crystal; space group; experimental value; method; remark; result
rubidium gold oxide (RbAuO2); No. 63; -; DFT-HSE06; -; computed electronic band gap 3.29 eV
cesium tin fluoride (CsSn2F5); No. 42; -; r²SCAN+rVV10; -; "density 4.96 g/cm³; E_hull (compound itself excluded from the hull) 33 meV per atom; energy of cohesion 4.13 eV per atom"
bismuth zinc titanate; No. 146; -; DFT-HSE06; -; volume per atom 12.9 A^3/atom
MoSi2P2Te2; No. 187; -; DFT-HSE06; -; computed electronic band gap 0.83 eV
Hf2ZrN3I3; No. 59; -; r²SCAN+rVV10; -; volume per atom 24.0 A^3/atom
Zn(NH3)CN2; No. 43; -; G0W0 with spin-orbit coupling; -; computed electronic band gap 5.70 eV
Cs3AgO; R-3; -; DFT-HSE06; -; computed minimum direct band gap 2.21 eV
HgPtSeS; No. 4; -; r²SCAN+rVV10; without LO-TO splitting; ω_max(Γ) 366 cm-1
gallium aluminum vanadium oxide (GaAlV2O8); No. 3; -; DFT-r2SCAN; -; "density 4.83 g/cm³; energy of cohesion 5.75 eV per atom"
ruthenium iridium boride (RuIrB4); No. 25; -; anisotropic Eliashberg theory in r²SCAN; -; anisotropic Eliashberg Tc (r2SCAN) 23.5 K
cesium tin bromide (CsSn2Br5); No. 46; CsSn2Br5 (I4/mcm): optical gap 3.3 eV (powder, diffuse reflectance); r²SCAN+rVV10; -; computed minimum direct band gap 2.94 eV
tetragonal KN3; I4/mcm; formation enthalpy -0.00358 eV/atom; DFT-HSE06; -; enthalpy of formation -0.06 eV per atom
Ni4UO5; I4/m; -; r²SCAN+U; the magnetic order is undecided; "maximum on-site magnetic moment 1.45 μ_B; saturation magnetic polarisation Js 0.17 T; absolute spin polarisation at the Fermi level 33 %; energy by which FM order is favored over the best competing order -36 meV per magnetic atom"
tantalum triselenide; No. 11; -; r²SCAN+rVV10, from the Fermi surface; -; mean plasma energy ħω_p 1.07 eV
lithium rhodium antimonide (Li2RhSb); No. 216; -; DFT-r2SCAN; -; enthalpy of formation -0.60 eV per atom
chalcopyrite zinc germanium arsenide; No. 122; formation enthalpy -73.2 kJ/mol; r²SCAN+rVV10; -; enthalpy of formation -0.22 eV per atom